Simulation summary

compound & space group & case & method & remark & result & observed \\
\hline
monoclinic ordered In$_{0.75}$Ga$_{0.25}$Sb & C2 & neutral antimony vacancy defect (site 2 of 2), 24-atom cell, from the pure elements & PET-MAD-S 1.6 (machine-learned potential) & - & E$_{form}$ 0.68 eV & - \\
(100) orthorhombic strontium aluminum tin germanide Sr$_3$Al$_2$SnGe surface & Imm2 & 4.3 Å film & SevenNet-0 (machine-learned potential) & - & specific surface energy 0.64 J m⁻² & - \\
1T-VS2 & P-3m1 & Sn substituting for V, 1 in 9 & rVV10 & doubtful & net spin magnetic moment per cell 0.001 μB & - \\
(010) monoclinic Si$_3$CSn$_2$ surface & Cm & 7.7 Å film & LDA & - & density of states within about 0.2 eV of the Fermi energy 0.457 states/eV per atom & - \\
BNbO4 & F-43m & - & SevenNet-l3i5 (machine-learned potential) & - & wavenumber of the lowest-lying optical phonon at the Brillouin zone centre (negative if imaginary) -100.1 1/cm & - \\
rhombohedral NiB$_2$VO$_6$ & R-3 & - & r²SCAN & not the ground state; doubtful: the run may have ended in a false, metastable or unconverged electronic or spin state & density of states within about 0.4 eV of the Fermi energy 0.269 states/eV per atom; spin polarization around the Fermi energy 99.99 % & - \\
monoclinic CaRuZn intermetallic & C2/m & hafnium dopant on a calcium site, 1 in 12 & r²SCAN+SOC & - & density of states within about 0.4 eV of the Fermi energy 0.624 states/eV per atom & - \\
monoclinic MgYAg$_6$ intermetallic & C2/m & lead dopant on a silver site (next to 8 Ag, 3 Mg and 1 Y), 8.33% Pb & r²SCAN+SOC & - & density of states within about 0.4 eV of the Fermi energy 0.323 states/eV per atom & - \\
tetragonal CePdAl$_3$ & - & - & r²SCAN+D3(BJ) & - & calculated band gap 0.00 eV & CePdAl3 (alloy, I4mm): band gap = 0 eV (metallic, no gap) \\
TiNi3Al4 & I4/mmm & (100) surface, 3.9 Å film & PBEsol+DMFT & - & calculated band gap 0.00 eV & - \\
hexagonal Cu$_6$InSn intermetallic & P-6m2 & (11-20) facet, 13.6 Å film & BEEF-vdW & - & WF 4.52 eV & - \\
tetragonal MgPd$_5$Bi intermetallic & P4/mmm & neutral interstitial magnesium, 28-atom cell & TM & - & density of states within about 0.4 eV of the Fermi energy 0.372 states/eV per atom & - \\